With an optimally tuned hybrid with spin-orbit coupling, we obtain for FO₅RbSb₂ [I4₁md] a theoretical band-gap energy of 4.51 eV.

Calculations on NbVNi [Cmcm] with GGA-PBE yield a theoretical band-gap energy of 0.00 eV.

With HSE06, we obtain for CoCuLaO₅Sr [Pmm2] a theoretical band-gap energy of 2.58 eV.

Calculations on Ca₂LaPb [P4/mmm] with r²SCAN yield a theoretical band-gap energy of 0.00 eV.

Calculations on BiILa₄O₄ [P4/mmm] with r2SCAN+rVV10 yield a theoretical band-gap energy of 0.00 eV.

With HSE06, we obtain for manganese(II) telluride [F4̄3m] a theoretical band-gap energy of 2.83 eV. Experimentally, MnTe (zincblende, F-43m) has a band gap of 3.2 eV (film, metastable, MBE-grown).

With r²SCAN, we obtain for Co₂EuO₆Y [Pmc2₁] a theoretical band-gap energy of 0.28 eV.

With HSE06, we obtain for CsAuI2 [I41/amd] a theoretical band-gap energy of 3.43 eV.

With rev-vdW-DF2, we obtain for defect chalcopyrite cadmium gallium telluride [I4̄] a theoretical band-gap energy of 0.97 eV.

With r²SCAN, we obtain for BeGa₂S₄ [Pc] a theoretical band-gap energy of 3.16 eV.

Calculations on CrF₂O₂Si [Cmcm] with HSE06 yield a theoretical band-gap energy of 4.47 eV.

Calculations on HfSSe₂ [P2₁/m] with HSE06 yield a theoretical band-gap energy of 1.07 eV.

With evGW0, we obtain for Li₂O₂Pd [Immm] a theoretical band-gap energy of 3.48 eV.

With HSE06, we obtain for B₆CuS₃ [R3̄] a theoretical band-gap energy of 1.46 eV.

With r2SCANh, we obtain for chalcopyrite GaSb₀.₅As₀.₅ a theoretical band-gap energy of 1.11 eV. Experimentally, GaSb0.5As0.5 (alloy, F-43m) has a band gap of 0.81 eV.

With HSE06, we obtain for Br₂I₄PdTl₂ [Pc] a theoretical band-gap energy of 0.86 eV.

Calculations on As₂Ca₂Zn [Ibam] with GGA-PBE yield a theoretical band-gap energy of 0.32 eV.

With DD-r2SCANH with spin-orbit coupling, we obtain for Li3AuC4 [R-3m] a theoretical band-gap energy of 3.29 eV.

With HSE06, we obtain for AgAs₂FeNa₂ [P4̄m2] a theoretical band-gap energy of 0.53 eV.

Calculations on CdCl₆Cs₂Pt [I4/mmm] with HSE06 yield a theoretical band-gap energy of 2.66 eV.

Calculations on Ba₃ClI₅ [P2/m] with GGA-PBE yield a theoretical band-gap energy of 3.90 eV.

With HSE06, we obtain for CCd₂F₂N₂ [C2/m] a theoretical band-gap energy of 3.47 eV.

Calculations on AsCsMn₂S [Cmcm] with r²SCAN yield a theoretical band-gap energy of 1.36 eV.

Calculations on lithium holmium tetrafluoride [I4₁/a] with HSE06 (remark: 4f levels left out) yield a theoretical band-gap energy of 10.21 eV.

Calculations on BaF₈Pb₃ [Pm] with PBE0 yield a theoretical band-gap energy of 6.43 eV.

Calculations on FNbSe [P6₃mc] with r²SCAN yield a theoretical band-gap energy of 1.78 eV.

Calculations on tungsten telluride [P3̄m1] with r2SCAN+rVV10 yield a theoretical band-gap energy of 1.06 eV. Experimentally, WTe2 (6-layer polytype, Pmn21) has a band gap of 0.03 eV (film, doped, 2 layers, 10 K, ARPES).

Calculations on strontium nitride iodide [R3̄m] with HSE06 yield a theoretical band-gap energy of 2.76 eV.

Calculations on ordered Sr₀.₅Ca₀.₅Fe₂As₂ [Cmmm] with r²SCAN yield a theoretical band-gap energy of 0.00 eV.

Calculations on mercury(I) chloride [Fdd2] with HSE06 yield a theoretical band-gap energy of 3.56 eV. As measured, HgCl (I4/mmm) has a band gap of 3.5 eV.

Calculations on Al₃Lu₂Pt [P6₃/mmc] with r²SCAN yield a theoretical band-gap energy of 0.00 eV.

Calculations on PbFCl-type strontium fluorobromide with GGA-PBE yield a theoretical band-gap energy of 5.00 eV.